Computed values

VN (10-10) surface (P6<sub>3</sub>/mmc, #194) by r2SCAN → workfunction 3.58 eV [experimental value: VN (Fm-3m): work function = 3.56 eV]
Ir2Zn2B (Immm), (100) surface by r2SCAN → workfunction 3.87 eV
Hf<sub>2</sub>V<sub>3</sub>Re (11-20) surface (P6<sub>3</sub>/mmc, #194) by r2SCAN → workfunction 3.60 eV
Ti10O19 (C2/m), (20-9) surface by PBEsol → workfunction 4.32 eV
TiTaB3 (Cmcm), (131) surface by PBEsol → workfunction 4.47 eV
TiTaVCo3Sn2Bi (Cm), (010) surface, no spin by PBEsol → workfunction 4.44 eV
IrGe<sub>2</sub> (116) surface (I4<sub>1</sub>/acd, #142) by r2SCAN → workfunction 4.72 eV
Mo<sub>2</sub>Tc<sub>2</sub>C<sub>3</sub> (20-27) surface (P6<sub>3</sub>/mmc, #194) by r2SCAN → workfunction 4.37 eV
Ni<sub>4</sub>Zn<sub>2</sub>AlGe (11-20) surface (R-3m, #166), spin-paired calculation by r2SCAN → workfunction 4.85 eV
BaGe<sub>3</sub> (20-21) surface (P6<sub>3</sub>/mmc, #194) by r2SCAN+rVV10 → workfunction 3.14 eV
MnFe<sub>2</sub>B (201) surface (Pnma, #62) by r2SCAN → workfunction 4.42 eV
PdAl<sub>3</sub> (010) surface (Cmcm, #63) by r2SCAN → workfunction 4.51 eV
SnTe<sub>3</sub> (001) surface (P4/nmm, #129) by r2SCAN → workfunction 5.13 eV
HoPd2Sn (Fm-3m), (111) surface plane by r2SCAN → workfunction 4.52 eV
LaTe<sub>3</sub> (010) surface (Cmcm, #63) by r2SCAN+D4 → workfunction 5.19 eV [experimental value: LaTe3 (Cmcm): work function = 4.7 eV (film, 20 nm, (010) face, Kelvin probe force microscopy immediately after exfoliation)]
MgSb<sub>2</sub> (013) surface (Immm, #71) by r2SCAN+rVV10 → workfunction 4.57 eV